DFT results

| Formula | Space group | System | Theory | Remark | Result | experiment |
|---|---|---|---|---|---|---|
| Hf2TaSi6 | No. 21 | - | PBEsol | without LO-TO splitting | highest zone-center phonon frequency 385 cm⁻¹ | - |
| L12-ordered Fe3Pt | - | - | EAM (force field) | - | lowest optical phonon at the zone centre (negative if imaginary) 144.6 cm⁻¹ | - |
| In3PAs2 | No. 25 | - | HSE06 | - | calculated smallest direct gap 0.660 eV | In3PAs2 (alloy, F-43m): band gap = 0.7 eV (0 K, transmission edge and photoluminescence) |
| Ti3VRh2Pt2 | No. 69 | - | r2SCAN+SOC | not the ground state; doubtful | density of states within about 0.4 eV of the Fermi level 1.057 states/eV per atom | - |
| Ag2Sn3 | No. 164 | - | r2SCAN | without LO-TO splitting | highest zone-center phonon frequency 128 cm⁻¹ | - |
| MnRhPtAl | No. 216 | - | WC | - | density of states within about 0.2 eV of the Fermi level 0.501 states/eV per atom; mean Fermi velocity 4.451 10⁵ m/s; spin polarisation near the Fermi level -14.81 %; largest spin moment on one atom 3.660 μB | - |
| HfAuZn2 | Fm-3m | - | rSCAN | - | density of states within about 0.2 eV of the Fermi level 0.501 states/eV per atom; mean Fermi velocity 4.733 10⁵ m/s | - |
| RbMgTlF4 | I4mm | +2.4% biaxial strain in the (001) plane | PBEsol | without LO-TO splitting | highest zone-center phonon frequency 452 cm⁻¹ | - |
| SrCaPb2O6 | Pmc21 | on the lattice of SrCaTi2O6 | r2SCAN | without LO-TO splitting | highest zone-center phonon frequency 811 cm⁻¹ | - |
| PtSnSe | No. 29 | - | r2SCAN | - | mean electron effective mass 0.16 electron masses | - |
| Mg3Pd4Zn2 | No. 164 | - | r2SCAN+SOC | - | volume 15.2 Å³ per atom | - |
| Mg3Rh2Cu | P4/mmm | - | HSE06 | - | formation energy -0.49 eV per atom | - |
| NbNi5 | F-43m | - | PBEsol | without LO-TO splitting | highest zone-center phonon frequency 461 cm⁻¹ | - |
| ordered GaAs0.8Sb0.2 | No. 119 | - | PBEsol | - | elastic constant C44 49.73 GPa; Poisson's ratio (Hill average) 0.246; Vickers hardness (empirical estimate) 6.010 GPa; longitudinal speed of sound in a polycrystal 4.687 km/s; transverse speed of sound in a polycrystal 2.722 km/s; elastic Debye temperature 312.6 K | - |
| Y6In3PN2 | No. 12 | keeping the Sc6In3PN2 lattice | rev-vdW-DF2 | - | density of states within about 0.4 eV of the Fermi level 0.439 states/eV per atom | - |
| W3MoN4 | Pm | - | PBEsol | - | resistivity at 300 K 53.7 μΩ cm | - |
| SbSeCl | No. 156 | - | PET-OMAD-S+D3(BJ) (machine-learned potential) | - | mean lattice thermal conductivity at 300 K 2.411 W/(m K); lattice thermal conductivity across the c axis at 300 K 3.029 W/(m K); lattice thermal conductivity along the c axis at 300 K 1.176 W/(m K); mean lattice thermal conductivity at 300 K with a single isotope of each element 2.427 W/(m K) | - |
| C15 LaRu2 | No. 227 | - | optPBE-vdW | - | lowest optical phonon at the zone centre (negative if imaginary) -62.85 cm⁻¹ | - |
| Zr2SSe2Te | No. 156 | - | r2SCAN+rVV10 | without LO-TO splitting | highest zone-center phonon frequency 304 cm⁻¹ | - |
| In3GaTe10 | Cm | - | rVV10 | - | mean electron effective mass 0.19 electron masses | - |
| ZrAuIn | F-43m | on the lattice of TiAuIn | evGW@r2SCAN | - | calculated smallest direct gap 1.045 eV | - |
| Ca2Mg3Pd2 | No. 12 | ε_biax = +2% in the (001) plane, all other strains zero | HSE06 | - | calculated band gap 0.00 eV | - |
| Cs2BaCaZnSe4 | No. 8 | under biaxial strain of +2% in the (010) plane | PBEsol | without LO-TO splitting | highest zone-center phonon frequency 255 cm⁻¹ | - |
| Rb3NbSe3Te | No. 160 | - | LDA | - | formation energy -1.00 eV per atom | - |
| In2SiO | I-42d | - | PBEsol | - | formation energy -0.38 eV per atom | - |
| Y3LuB4 | No. 8 | - | PET-OMAD-S (machine-learned potential) | - | volume 17.2 Å³ per atom | - |
| TaP | No. 109 | [110] axis strained uniaxially by -0.8% | revTPSS | - | energy relative to the unstrained cell 1.374 meV/atom; uniaxial stress, positive in tension -3.477 GPa | - |
| Ga6PAs3Sb2 | P3m1 | - | PBEsol | without LO-TO splitting | highest zone-center phonon frequency 342 cm⁻¹ | - |
| GaAl4N2As3 | No. 160 | - | r2SCAN | - | volume 17.5 Å³ per atom | - |
| BaSrCrTaO6 | No. 216 | at 6 gigapascals | r2SCAN | not the ground state | lowest optical phonon at the zone centre (negative if imaginary) 83.81 cm⁻¹ | - |
| Rb2SrOsO6 | No. 225 | keeping the K2SrOsO6 lattice | r2SCAN | - | lowest optical phonon at the zone centre (negative if imaginary) 81.42 cm⁻¹ | - |
| YGe2NbO8 | No. 119 | - | mBJ | - | hole mass (harmonic mean over directions) 3.443 m_e | - |